First-principles data

Ac2CuO4 in I4/mmm / r2SCAN / largest site-resolved magnetic moment: 0.50 μB / J_s: 0.00 T / E(lowest non-FM order) − E(FM): -98 meV per magnetic atom
Ti15Sn4MoO40 in P1 / r²SCANh / calculated energy gap: 1.25 eV
rhodium titanium vanadium sulfide RhTi3V4S14 in P3, No. 143 / r2SCAN / magnetic moment: 0.14 μB/atom
zinc tantalate (ZnTa2O6) in C2, No. 5 / PBEsol / atomic volume: 12.3 Å³ per atom; vs expt.: ZnTa2O6 (Pbcn): volume = 11.32 Å³/atom (diffraction)